According to DFT-PBEsol, magnesium-site copper (Cu_Mg) (site 1 of 3) in trigonal MgZnO2 (P3m1) (substitution level 1/9) has a lattice constant a of 3.261 Å, a lattice constant c of 15.43 Å, a mean distance from the doped site to its 4 nearest neighbours of 1.977 Å and a change in volume per atom of -0.134 %.

At the PBE+D3(BJ) level, monoclinic HfVS4 (P2/m) shows a lattice constant a of 5.583 Å, a lattice constant b of 3.416 Å, a lattice constant c of 5.934 Å, a density of 5.248 g/cm³, a mean distance to the nearest neighbour of 2.416 Å and a β of the conventional cell of 90.14 °.

At the DFT (r2SCAN) level, trigonal Rb2PdC2 (P-3m1) shows a lattice constant a of 5.392 Å, a lattice constant c of 5.264 Å, a density of 3.776 g/cm³, a mean distance to the nearest neighbour of 2.167 Å and a shortest distance between two atoms of 1.265 Å. Experiment gives it a = 5.36 Å (295 K, synchrotron powder diffraction).

According to DFT-PBEsol, Se substituting for As (site 1 of 2) in In4SbAs3 (P-42m) (under +3% of biaxial strain in the (001) plane, 16.7% Se) has a lattice constant a of 6.370 Å, a lattice constant c of 6.075 Å, a mean distance from the doped site to its 4 nearest neighbours of 2.782 Å and a change in volume per atom of 1.213 %.

At the rev-vdW-DF2 level, antimony-site magnesium (Mg_Sb) in rhombohedral InSbSeTe2 (R3m) (x_Mg = 14.3%) shows a lattice constant a of 4.191 Å, a lattice constant c of 29.21 Å, a mean distance from the doped site to its 6 nearest neighbours of 2.896 Å and a change in volume per atom of -1.735 %.

According to DFT-PBE, orthorhombic Ti4Si3Ge (Fmmm) has a lattice constant a of 7.311 Å, a lattice constant b of 7.612 Å and a lattice constant c of 8.630 Å.

According to DFT-PBE, germanium-site aluminum (Al_Ge) in rhombohedral BaGeF6 (R-3m) (doped at 1 in 4, biaxially strained by +1.6% in the (0001) plane) has a lattice constant a of 7.617 Å, a lattice constant c of 7.165 Å, a mean distance from the doped site to its 6 nearest neighbours of 1.833 Å and a change in volume per atom of 0.015 %.

According to DFT-PBEsol, orthorhombic W2Mo (Fmmm) has a lattice constant a of 3.148 Å, a lattice constant b of 4.451 Å, a lattice constant c of 13.37 Å, a density of 16.44 g/cm³, a mean distance to the nearest neighbour of 2.725 Å and a shortest distance between two atoms of 2.725 Å.

At the DFT-PBEsol level, hafnium-site scandium (Sc_Hf) (8-fold site) in hexagonal Hf5GaSn3 (P63/mcm) (substitution level 1/20) shows a lattice constant a of 8.541 Å, a lattice constant c of 5.761 Å, a mean distance from the doped site to its 8 nearest neighbours of 2.977 Å and a change in volume per atom of 0.179 %.

At the DFT-PBEsol level, tungsten-site iron (Fe_W) (site 1 of 2) in rhombohedral Zr2W2C3 (R3m) (substitution level 1/8) shows a lattice constant a of 3.146 Å, a lattice constant c of 30.26 Å, a mean distance from the doped site to its 3 nearest neighbours of 2.018 Å and a change in volume per atom of -0.683 %.

At the r2SCAN+D3(BJ) level, monoclinic Ga2TeSe (Cm) shows a lattice constant a of 17.04 Å, a lattice constant b of 3.934 Å, a lattice constant c of 10.21 Å, a density of 5.225 g/cm³, a mean distance to the nearest neighbour of 2.484 Å and a β of the conventional cell of 105.4 °.

At the PBE+D3(BJ) level, monoclinic WMoS2Se2 (Pm) shows a lattice constant a of 5.576 Å, a lattice constant b of 3.219 Å, a lattice constant c of 6.455 Å, a density of 7.510 g/cm³, a mean distance to the nearest neighbour of 2.445 Å and a β of the conventional cell of 106.7 °.

According to DFT (r2SCAN), monoclinic Si5GeN8 (Cc) has a lattice constant a of 7.806 Å, a lattice constant b of 13.56 Å, a lattice constant c of 5.675 Å and a β of the conventional cell of 90.60 °.

At the DFT-PBEsol level, trigonal AgPd2AuSn2 (P-3m1) shows a lattice constant a of 4.643 Å and a lattice constant c of 5.661 Å.

According to rev-vdW-DF2, hexagonal MoVTe4 (P-6m2) has a lattice constant a of 3.559 Å and a lattice constant c of 13.78 Å.

At the DFT-PBEsol level, Al substituting for Si (site 2 of 2) in Si3CO8 (C2) (1 in 12) shows a lattice constant a of 6.616 Å, a lattice constant b of 6.616 Å, a lattice constant c of 6.523 Å, a mean distance from the doped site to its 4 nearest neighbours of 1.747 Å and a change in volume per atom of 1.640 %.

At the DFT-PBE level, hafnium-site bismuth (Bi_Hf) (site 5 of 5) in rhombohedral Hf5ZrTiN7 (R3m) (x_Bi = 6.67%) shows a lattice constant a of 3.226 Å, a lattice constant c of 54.96 Å, a mean distance from the doped site to its 6 nearest neighbours of 2.457 Å and a change in volume per atom of 2.420 %.

According to DFT-PBEsol, strontium-site potassium (K_Sr) in orthorhombic SrRuO3 (Imma) (substitution level 1/6) has a lattice constant a of 5.491 Å, a lattice constant b of 7.763 Å, a lattice constant c of 5.564 Å, a mean distance from the doped site to its 5 nearest neighbours of 2.651 Å and a change in volume per atom of -0.410 %.

At the DFT-PBE level, gallium-site silicon (Si_Ga) in trigonal Cu2InGaO4 (P-3m1) (substitution level 1/4) shows a lattice constant a of 3.180 Å, a lattice constant c of 11.70 Å, a mean distance from the doped site to its 6 nearest neighbours of 1.885 Å and a change in volume per atom of -0.380 %.

According to DFT-PBE, gallium-site magnesium (Mg_Ga) in 3C-GaP (x_Mg = 6.25%) has a lattice constant a of 5.524 Å, a mean distance from the doped site to its 4 nearest neighbours of 2.490 Å and a change in volume per atom of 0.990 %.

At the DFT-PBEsol level, germanium-site tin (Sn_Ge) in orthorhombic GeSi7 (Pmm2) (substitution level 1/4) shows a lattice constant a of 3.880 Å, a lattice constant b of 7.758 Å, a lattice constant c of 5.487 Å, a mean distance from the doped site to its 4 nearest neighbours of 2.538 Å and a change in volume per atom of 1.495 %.

At the rev-vdW-DF2 level, trigonal HfZrSe4 (P-3m1) shows a lattice constant a of 3.752 Å and a lattice constant c of 24.61 Å.

According to PBE+D3(BJ), tetragonal In2SbBi (P4mm) has a lattice constant a of 4.892 Å, a lattice constant c of 14.28 Å, a density of 8.173 g/cm³, a mean distance to the nearest neighbour of 3.068 Å and a mean spacing of the layers of 14.28 Å.

At the DFT-PBE level, L12 MnPt3 shows a lattice constant a of 3.926 Å. When MnPt3 (Pm-3m) is measured, a = 3.9 Å (cP4).